{"compound": "Nb2Fe7", "space_group": "Fmmm, no. 69", "method": "DFT-r2SCAN", "calculated band-gap energy [eV]": 0.00}
{"compound": "scheelite-type YVO4", "space_group": "I41/a, no. 88", "system": "+2.4% biaxial strain parallel to (100)", "method": "PET-OMat-S (machine-learned potential)", "volume [Å³ per atom]": 12.5, "observed": "unstrained YVO4 (I41/amd): volume = 13.28 Å³/atom (diffraction)"}
{"compound": "Ag2Sb2MnS6", "space_group": "C2/m, no. 12", "method": "DFT-r2SCAN", "K0 [GPa]": 56}
{"compound": "MgLaIrGe2", "space_group": "I-4m2, no. 119", "method": "DFT-PBEsol", "density of states N(E) averaged over approximately EF ± 0.2 eV [states/eV per atom]": 0.463}
{"compound": "TaFe6Al", "space_group": "P4/mmm, no. 123", "method": "PET-OMat-S (machine-learned potential)", "remark": "without LO-TO splitting", "maximum zone-center phonon frequency (no LO-TO splitting) [cm-1]": 350}
{"compound": "C4N5S3", "space_group": "P-1, no. 2", "system": "pressure: 4 GPa", "method": "HSE06+D3(BJ)", "calculated band-gap energy [eV]": 0.00}
{"compound": "Hg2Be3Se3Te2", "space_group": "Cm, no. 8", "method": "DFT-HSE06", "calculated band-gap energy [eV]": 1.30}
{"compound": "SnTe2", "space_group": "R-3m, no. 166", "method": "TASK", "density of states N(E) averaged over approximately EF ± 0.2 eV [states/eV per atom]": 0.295}
{"compound": "MgSc2Fe", "space_group": "P4/mmm, no. 123", "system": "-1% biaxial strain parallel to (001)", "method": "DFT-r2SCAN", "volume [Å³ per atom]": 19.1}
{"compound": "C7H5Br2NO2", "space_group": "P-1", "system": "at 3 GPa", "method": "r2SCAN+D3(BJ)-ATM", "calculated minimum direct band gap [eV]": 2.893}
{"compound": "In6AlP7", "space_group": "R3m, no. 160", "method": "PBEsol+D3(BJ)", "calculated band-gap energy [eV]": 0.91}
{"compound": "Ni5AgSn2", "space_group": "R3m, no. 160", "system": "pressure: 2 GPa", "method": "LAK", "calculated band-gap energy [eV]": 0.00}
{"compound": "L10 NiFe", "space_group": "P4/mmm", "system": "+3% uniaxial strain along [100]", "method": "DFT-PBEsol", "remark": "not the ground state", "c-axis lattice parameter [Å]": 3.457, "volumetric mass density [g/cm³]": 8.846, "average distance from each atom to its closest neighbor [Å]": 2.459, "min. Fe–1NN distance [Å]": 2.459, "maximum first-shell bond length around iron [Å]": 2.529, "average transverse strain [%]": -0.788, "observed": "unstrained NiFe (tetrataenite, P4/mmm): a = 2.533, c = 3.582 Å (X-ray diffraction), density = 8.28 g/cm³"}
{"compound": "ZrNbSi2As2", "space_group": "P4mm, no. 99", "method": "DFT-r2SCAN", "second-order elastic constant C33 [GPa]": 295.6, "second-order elastic constant C44 [GPa]": 73.18, "Hill-averaged Poisson ratio": 0.232, "longitudinal acoustic velocity (polycrystalline average) [km/s]": 6.517, "polycrystalline shear wave velocity [km/s]": 3.853, "θD^el [K]": 493.2}
{"compound": "MgTa2S4", "space_group": "Imm2, no. 44", "system": "pressure: 12 GPa", "method": "TPSSh", "calculated minimum direct band gap [eV]": 0.959}
{"compound": "PbLaPSe", "space_group": "R3m", "method": "DD-RSH-CAM", "calculated minimum direct band gap [eV]": 1.753}